Calculated properties

We ran DFT-LDA on strontium titanate (SrTiO3) (space group Amm2) (remark: doubtful) and found that its volume is 11.5 Å³ per atom. In experiments on SrTiO3 (Pm-3m), the volume is 11.91 Å³/atom (diffraction). When BiSbS3 (space group R3m) is calculated with PBE+D3 (remark: doubtful: it includes the strain energy of another functional's geometry), the E_form is -0.35 eV atom⁻¹. We ran PBE+U on Rb3Co2NiF9 (space group R-3m) and found that its maximum spin magnetic moment on a single atom is 2.800 Bohr magnetons. We ran GGA-PBEsol on Cr3AlB4 (space group Pmmm) (+3% [010] uniaxial strain) and found that its longest B–X distance (X = first-shell neighbor) is 1.757 Å and its ⟨ε_⊥⟩ is -0.634 %. We ran WC on Heusler MnPd2Ge (space group Fm-3m) (+3% equibiaxial strain in (001)) and found that its computed E_gap is 0.00 eV. We ran r²SCAN on KLaHf2O6 (space group I-42m) and found that its unit-cell edge length a is 5.718 Å, its unit-cell edge length c is 8.339 Å, its crystal density is 7.686 g/cm3 and its average nearest-neighbor distance is 2.187 Å. When Hg3STe2 (space group P3m1) (+1.5% [0001] uniaxial strain) is calculated with Stillinger-Weber (force field), the volume is 30.7 Å³ per atom. When InBPSb (space group P3m1) is calculated with PET-MAD-S 1.6 (machine-learned potential), the bulk modulus K is 77 GPa. When B-niobium pentoxide (uniaxial [010] strain of +2%, laterally clamped) is calculated with GGA-PBE, the average nearest-neighbor distance is 1.866 Å, the min. Nb–1NN distance is 1.803 Å and the longest Nb–X distance (X = first-shell neighbor) is 2.257 Å. We ran r²SCAN on LaPbAlTiO6 (space group P42/mmc) (-2% equibiaxial strain in (001)) and found that its unit-cell edge length a is 5.336 Å, its unit-cell edge length c is 7.925 Å, its crystal density is 7.609 g/cm3, its average nearest-neighbor distance is 2.052 Å, its min. Ti–1NN distance is 1.912 Å and its longest Ti–X distance (X = first-shell neighbor) is 1.981 Å. We ran GGA-PBEsol on PbHfO2S (space group P4/mmm) (at 3 gigapascals) (remark: without LO-TO splitting) and found that its top zone-centre optical mode is 482 cm⁻¹. When ordered Zr0.2Hf0.8N (space group R-3m) is calculated with GGA-PBE, the crystal density is 12.36 g/cm3, the average nearest-neighbor distance is 2.261 Å, the unit-cell edge length a is 3.215 Å, the unit-cell edge length c is 39.41 Å and the average of the 6 shortest interatomic distances from the Hf site is 2.264 Å. When hexagonal WSi2 (space group P6222) (+2.4% biaxial strain in the (0001) plane, other dimensions held) is calculated with GGA-PBE, the average nearest-neighbor distance is 2.595 Å, the min. W–1NN distance is 2.608 Å and the longest W–X distance (X = first-shell neighbor) is 2.753 Å. When InB7P8 (space group P-6m2) is calculated with vdW-DF-cx (remark: doubtful: it includes the strain energy of another functional's geometry), the E_form is 0.30 eV atom⁻¹. We ran GGA-PBEsol on wurtzite ZnSe (space group P63mc) and found that its C33 is 124.5 GPa, its C44 is 23.52 GPa, its ν_H is 0.311, its longitudinal sound velocity v_l (polycrystalline) is 4.378 km/s, its polycrystalline transverse sound velocity is 2.294 km/s and its Debye temperature derived from elastic moduli is 271.1 K. Experimentally, ZnSe (F-43m) has a longitudinal speed of sound of 4.58 km/s, a transverse speed of sound of 2.46 km/s and a Debye temperature of 273 K (from elastic constants, from measured elastic constants). Experimentally, ZnSe (zinc blende, F-43m) has a Poisson's ratio of 0.28. We ran r²SCAN on RuNb3O8 (space group Immm) and found that its crystal density is 6.095 g/cm3, its average nearest-neighbor distance is 2.007 Å, its unit-cell edge length a is 5.890 Å, its lattice constant b is 6.849 Å and its unit-cell edge length c is 6.858 Å. We ran GGA-PBEsol on CuInSn2P4 (space group I-4) (+2.4% [001] uniaxial strain) and found that its volume is 23.2 Å³ per atom. We ran GFN1-xTB (tight binding) on ordered In0.5Ga0.5P (space group P3m1) (remark: without LO-TO splitting) and found that its top zone-centre optical mode is 341 cm⁻¹. Experimentally, In0.5Ga0.5P (alloy, F-43m) has a highest zone-centre phonon of 372 cm⁻¹ (infrared transmission). We ran GGA-PBEsol on ordered Mg0.25Zn0.75O (space group Pmm2) (biaxially strained by -3% in the (001) plane, cell otherwise fixed) and found that its minimum optical phonon frequency ω_min at the Γ point (imaginary modes negative) is 78.70 cm⁻¹. We ran GGA-PBEsol on Pb2HfZrO6 (space group P4/mmm) (remark: doubtful: it includes the strain energy of another functional's geometry) and found that its E_form is -2.58 eV atom⁻¹. We ran PBEsol+U on MgCuO2 (space group P-6m2) (-1% equibiaxial strain in (0001)) and found that its density of states within about 0.2 eV of the Fermi energy is 0.365 states/eV per atom, its average band velocity magnitude at E_F is 3.269 10⁵ m/s, its total energy per atom referenced to zero strain is 2.030 meV/atom and its average in-plane stress (tensile positive) is -2.696 GPa. We ran GGA-PBE on Na3As-type rubidium arsenide (space group P63/mmc) (+1% equibiaxial strain in (0001)) and found that its unit-cell edge length a is 6.236 Å, its unit-cell edge length c is 10.85 Å, its crystal density is 3.011 g/cm3, its average nearest-neighbor distance is 3.565 Å, its min. Rb–1NN distance is 3.554 Å and its longest Rb–X distance (X = first-shell neighbor) is 4.058 Å. In experiments on unstrained Rb3As (P63/mmc), a = 6.05, c = 10.73 Å (powder, X-ray diffraction). We ran GGA-PBEsol on Co2AgCu2 (space group C2/m) (+1% uniaxial strain along [001]) and found that its volume is 12.1 Å³ per atom. We ran PET-OMat-S (machine-learned potential) on Na4AgCl5 (space group Immm) (-1.5% [010] uniaxial strain) and found that its total energy per atom referenced to zero strain is 0.670 meV/atom and its uniaxial stress (tension positive) is -0.648 GPa.